NaNbS2 (sodium niobium sulfide) (P63/mmc) was studied in DFT (r2SCAN), where its crystal density equals 4.20 g/cc, its E_hull (compound itself excluded from the hull) equals 6 meV per atom and its cohesive energy Ec equals 4.78 eV per atom.
Within DFT (r2SCAN), AgPdTeO6 (P-31c) is found to have a net magnetic moment μ of 0.11 μ_B/atom.
A (120) slab of MnCo2B (manganese cobalt boride) (Pnma) was studied in DFT (r2SCAN), where its vacuum work function equals 4.34 eV.
Within r²SCAN+rVV10, a (001) slab of Ra3SnSi3Se (Cc) (remark: may be polar) is found to have a surface energy γ of 0.71 J m-2.
Within DFT (r2SCAN), Rb2CdSnS4 (rubidium cadmium tin sulfide) (C2/c) is found to have a net magnetic moment μ of 0.00 μ_B/atom.
Na2MgB4C4 (P2/c) was studied in r²SCAN+rVV10, where its mean atomic volume equals 9.4 Å³/atom.
Within DFT (r2SCAN), Ba2TaP3 (barium tantalum phosphide) (Pnma) is found to have a computed direct band gap of 0.95 eV.
Experimentally, CuV2O6 (P-1) has an ordered moment of 0.72 μB (for Cu, assuming one of two possible magnetic structures, extrapolated to 0 K, by neutron diffraction, on a powder). copper metavanadate (CuV2O6) (P21/c) was studied in hybrid DFT (HSE06) (remark: the magnetic order is undecided), where its maximum local magnetic moment equals 0.77 μ_B, its spontaneous magnetization equals 0.10 T and its energetic preference for ferromagnetism over the lowest-lying alternative ordering equals 0.0 meV per magnetic atom.
A (101) slab of Mg3WN4 (magnesium tungsten nitride) (I-42m) was studied in band alignment in G0W0 (on r²SCAN's bands) (remark: about 2.0 eV more on a face of like energy), where its E_vac − E_VBM (G0W0, lowest-energy surface) equals 5.40 eV and its G0W0 electron affinity equals 0.74 eV.
Within RPBE against the same mixture relaxed again, Hf4TlGaPbN2 (Pmn21) (compare: mixture) is found to have a RPBE reaction energy for formation from the competing phases of 122 meV per atom.
GeSiTe3 (P-31m) was studied in r²SCAN+rVV10, where its net magnetic moment μ equals 0.00 μ_B/atom.
As measured, Ca2SiO4 (Pnma) has a volume of 13.81 Å³/atom (diffraction). gamma-dicalcium silicate (Pnma) was studied in DFT (r2SCAN), where its mean atomic volume equals 13.7 Å³/atom.
Within hybrid DFT (HSE06), Mg4Hf7N12 (magnesium hafnium nitride) (C2) is found to have a computed direct band gap of 1.37 eV, a crystal density of 9.34 g/cc and an E_hull (compound itself excluded from the hull) of 44 meV per atom.
Within DFT (r2SCAN), GdY2Sc3O6(O2)3 (Cm) is found to have a formation energy from the elements of -3.14 eV per atom.
Within r²SCAN+U, lithium orthovanadate (Li3VO4) (I-43m) is found to have a formation energy from the elements of -2.43 eV per atom.
In experiments on BaCoO2 (P3121), the volume is 16.62 Å³/atom (diffraction). BaCoO2 (Cmmm) was studied in r²SCAN+U, where its mean atomic volume equals 15.5 Å³/atom.
A (001) slab of vanadium dioxyfluoride (VO2F) (Pcca) was studied in r²SCAN+rVV10, where its surface energy γ equals 0.31 J m-2.
Ta4NbC5 (tantalum niobium carbide) (P63/mmc) was studied in DFT (r2SCAN), where its net magnetic moment μ equals 0.00 μ_B/atom.
Hf2V3N5 (hafnium vanadium nitride) (C2/m) was studied in DFT (r2SCAN), where its rigidity modulus equals 175 GPa and its modulus of elasticity equals 426 GPa.
CsAlTiO4 (Pna21) was studied in DFT (r2SCAN), where its rigidity modulus equals 21 GPa and its modulus of elasticity equals 52 GPa.
BeZnP4 (beryllium zinc phosphide) (Pbca) was studied in DFT (r2SCAN), where its crystal density equals 3.08 g/cc, its E_hull (compound itself excluded from the hull) equals -11 meV per atom and its cohesive energy Ec equals 3.51 eV per atom.
Within DFT (r2SCAN), a (010) slab of Sr5O4Te (Cmcm) is found to have a surface energy γ of 0.28 J m-2.
Within DFT (r2SCAN), the V_Ga^{×} defect in Y3Ga3Mo2O12 (yttrium gallium molybdenum oxide) (Ia-3d) is found to have a change in total supercell magnetisation on introducing a vacancy of 1 μ_B.
Al3BC (R3m) was studied in DFT (r2SCAN), where its rigidity modulus equals 123 GPa and its modulus of elasticity equals 289 GPa.